HfWO4 [P21]
functional: PET-MAD-S 1.6 (machine-learned potential)
shear modulus (Hill average): 87.28 GPa
Young's modulus (Hill average): 228.8 GPa
Poisson's ratio (Hill average): 0.311
longitudinal speed of sound in a polycrystal: 5.413 km/s
transverse speed of sound in a polycrystal: 2.835 km/s
elastic Debye temperature: 426.3 K

Fe2BaPAs [#107]
functional: SevenNet-l3i5 (machine-learned potential)
shear modulus (Hill average): 36.55 GPa
Young's modulus (Hill average): 94.21 GPa
elastic constant C11: 154.9 GPa
elastic constant C12: 49.53 GPa
elastic constant C13: 51.77 GPa
elastic constant C33: 83.17 GPa

In2H2Cl3F [#69]
functional: PET-MAD-S 1.6 (machine-learned potential)
shear modulus (Hill average): 22.84 GPa
Young's modulus (Hill average): 59.93 GPa
highest zone-centre vibration of the computed cell: 1655 cm⁻¹

Sn5Sb [#8]
functional: MACE-MPA-0 (machine-learned potential)
shear modulus (Hill average): 13.30 GPa
Young's modulus (Hill average): 36.45 GPa

Sn2SiGe3 [#156]
functional: DFT (PBEsol)
shear modulus (Hill average): 35.77 GPa
Young's modulus (Hill average): 89.49 GPa
elastic constant C11: 110.4 GPa
elastic constant C12: 36.93 GPa
elastic constant C13: 30.48 GPa
elastic constant C33: 122.7 GPa

Zr3SSe5 [Cm]
functional: PET-OMAD-S+D3(BJ) (machine-learned potential)
shear modulus (Hill average): 31.88 GPa
Young's modulus (Hill average): 77.18 GPa
Poisson's ratio (Hill average): 0.210

ordered Cd0.8Hg0.2S0.2Se0.8 [#160]
functional: PET-OMat-S (machine-learned potential)
shear modulus (Hill average): 15.28 GPa
Young's modulus (Hill average): 41.20 GPa
elastic constant C11: 70.33 GPa
elastic constant C12: 34.65 GPa
elastic constant C13: 30.30 GPa
elastic constant C33: 75.14 GPa

ordered Cd0.5Zn0.5Te [#8]
functional: r2SCAN meta-GGA
shear modulus (Hill average): 18.65 GPa
Young's modulus (Hill average): 49.10 GPa
Poisson's ratio (Hill average): 0.316
longitudinal speed of sound in a polycrystal: 3.502 km/s
transverse speed of sound in a polycrystal: 1.815 km/s
elastic Debye temperature: 191.0 K

FeAl3La4O12 [#229]
functional: PET-OMat-S (machine-learned potential)
shear modulus (Hill average): 117.0 GPa
Young's modulus (Hill average): 288.1 GPa
highest zone-centre vibration of the computed cell: 726.0 cm⁻¹
energy of mixing from LaAlO3 and LaFeO3 in the Pm-3m structure: -8.928 meV/atom
Poisson's ratio (Hill average): 0.231
longitudinal speed of sound in a polycrystal: 7.127 km/s

Y3BiSe4 [Pm-3m]
functional: MACE-MPA-0 (machine-learned potential)
shear modulus (Hill average): 13.54 GPa
Young's modulus (Hill average): 38.12 GPa
highest zone-centre vibration of the computed cell: 164.4 cm⁻¹

ringwoodite (Mg2SiO4)
functional: rigid-ion Morse (force field)
shear modulus (Hill average): 98.75 GPa
Young's modulus (Hill average): 250.9 GPa
elastic constant C11: 298.3 GPa
elastic constant C12: 124.1 GPa
elastic constant C44: 107.4 GPa
experimental value: shear modulus 120.4 GPa (single crystal, Brillouin spectroscopy), C11 327 GPa (γ, ringwoodite, spinel, 298 K), C12 112 GPa (γ, spinel type (ringwoodite)), C44 126 GPa (γ, spinel type (ringwoodite)); Mg2SiO4 (forsterite, Pnma): Young's modulus 201.39 GPa

brucite (H2MgO2)
functional: PBE+D3(BJ)
shear modulus (Hill average): 42.08 GPa
Young's modulus (Hill average): 100.8 GPa
elastic constant C11: 163.8 GPa
elastic constant C12: 46.05 GPa
elastic constant C13: 13.93 GPa
elastic constant C33: 74.66 GPa
experimental value: shear modulus 33.4 GPa (Brillouin elastic constants), C11 156.7 GPa (brucite, trigonal, single crystal, 300 K, Brillouin scattering), C12 44.4 GPa (brucite (CdI2-type, trigonal), single crystal, 300 K, Brillouin spectroscopy), C13 12 GPa (brucite, trigonal, single crystal, 300 K, Brillouin scattering), C33 46.3 GPa (brucite, trigonal, single crystal, 300 K, Brillouin scattering)

Au3AgCs4O4 [#42]
functional: SevenNet-l3i5 (machine-learned potential)
shear modulus (Hill average): 8.31 GPa
Young's modulus (Hill average): 22.20 GPa
highest zone-centre vibration of the computed cell: 506.6 cm⁻¹
energy of mixing from CsAuO and CsAgO in the I4/mmm structure: -6.389 meV/atom
Poisson's ratio (Hill average): 0.336
longitudinal speed of sound in a polycrystal: 2.317 km/s

IrNiSi2 [Pmn21]
functional: PET-OMat-S (machine-learned potential)
shear modulus (Hill average): 83.11 GPa
Young's modulus (Hill average): 216.9 GPa
Poisson's ratio (Hill average): 0.305
longitudinal speed of sound in a polycrystal: 5.611 km/s
transverse speed of sound in a polycrystal: 2.971 km/s
elastic Debye temperature: 414.8 K

PbGeSi4C4Sn2 [#8]
functional: PET-OMAD-S (machine-learned potential)
shear modulus (Hill average): 29.27 GPa
Young's modulus (Hill average): 74.97 GPa
highest zone-centre vibration of the computed cell: 821.2 cm⁻¹
Poisson's ratio (Hill average): 0.281
longitudinal speed of sound in a polycrystal: 4.162 km/s
transverse speed of sound in a polycrystal: 2.299 km/s

NaHg2SI [P4/mmm]
functional: PET-OMAD-S (machine-learned potential)
shear modulus (Hill average): 7.23 GPa
Young's modulus (Hill average): 19.85 GPa
highest zone-centre vibration of the computed cell: 295.5 cm⁻¹

In2SiGeO7 [Cm]
functional: MACE-MPA-0 (machine-learned potential)
shear modulus (Hill average): 51.87 GPa
Young's modulus (Hill average): 137.3 GPa
highest zone-centre vibration of the computed cell: 1009 cm⁻¹
energy of mixing from In2Si2O7 and In2Ge2O7 in the C2/m structure: 4.513 meV/atom
Poisson's ratio (Hill average): 0.323
longitudinal speed of sound in a polycrystal: 6.202 km/s

Al2Ga6Te3Se3S2 [Pm]
functional: PET-OMAD-S+D3(BJ) (machine-learned potential)
shear modulus (Hill average): 21.39 GPa
Young's modulus (Hill average): 53.90 GPa
highest zone-centre vibration of the computed cell: 403.8 cm⁻¹
energy of mixing from Ga8Te3Se3S2 and Al8Te3Se3S2 in the Pm structure: 0.581 meV/atom
Poisson's ratio (Hill average): 0.260

Cd3F2BrCl3 [#42]
functional: SevenNet-0 (machine-learned potential)
shear modulus (Hill average): 8.12 GPa
Young's modulus (Hill average): 22.18 GPa
highest zone-centre vibration of the computed cell: 430.1 cm⁻¹

Ga2TeSe [P3m1]
functional: MACE-MPA-0+D3(BJ) (machine-learned potential)
shear modulus (Hill average): 18.49 GPa
Young's modulus (Hill average): 46.23 GPa
elastic constant C11: 71.21 GPa
elastic constant C12: 21.83 GPa
elastic constant C13: 14.16 GPa
elastic constant C33: 44.20 GPa

YSc2Al2N5 [C2/m]
functional: PET-OMat-S (machine-learned potential)
shear modulus (Hill average): 116.3 GPa
Young's modulus (Hill average): 289.3 GPa
highest zone-centre vibration of the computed cell: 650.6 cm⁻¹
energy of mixing from YSc4N5 and YAl4N5 in the C2/m structure: 62.01 meV/atom

Pt3PdSiGe3 [#107]
functional: PET-OMAD-S (machine-learned potential)
shear modulus (Hill average): 46.91 GPa
Young's modulus (Hill average): 128.3 GPa
elastic constant C11: 251.4 GPa
elastic constant C12: 79.93 GPa
elastic constant C13: 125.3 GPa
elastic constant C33: 321.6 GPa

GaAlIn4P2As4 [#1]
functional: SevenNet-l3i5 (machine-learned potential)
shear modulus (Hill average): 29.68 GPa
Young's modulus (Hill average): 75.67 GPa
highest zone-centre vibration of the computed cell: 404.8 cm⁻¹
energy of mixing from In2GaPAs2 and In2AlPAs2 in the Cm structure: -0.622 meV/atom

SnGe4Si [#156]
functional: PET-MAD-S 1.6 (machine-learned potential)
shear modulus (Hill average): 33.80 GPa
Young's modulus (Hill average): 85.60 GPa
elastic constant C11: 108.7 GPa
elastic constant C12: 39.07 GPa
elastic constant C13: 32.51 GPa
elastic constant C33: 123.9 GPa